Calculations on Ti2CoCu (P4/mmm) with PET-OMat-S (machine-learned potential) yield a volume of 13.8 Å³ per atom. With DFT-PBEsol, we obtain for dihafnium nitride (P42/mnm) (+2.4% (110) biaxial strain) a volume of 15.5 Å³ per atom. With DFT-PBE, we obtain for pre-perovskite lead(II) titanate (+2.25% (001) biaxial strain) a volume of 15.8 Å³ per atom. As measured, unstrained PbTiO3 (I4/m) has a volume of 14.65 Å³/atom (293 K, diffraction). Calculations on cubic potassium metaniobate (+1% (001) biaxial strain) with DFT-PBE yield a volume of 13.3 Å³ per atom. As measured, unstrained KNbO3 (P4mm) has a volume of 12.98 Å³/atom (diffraction).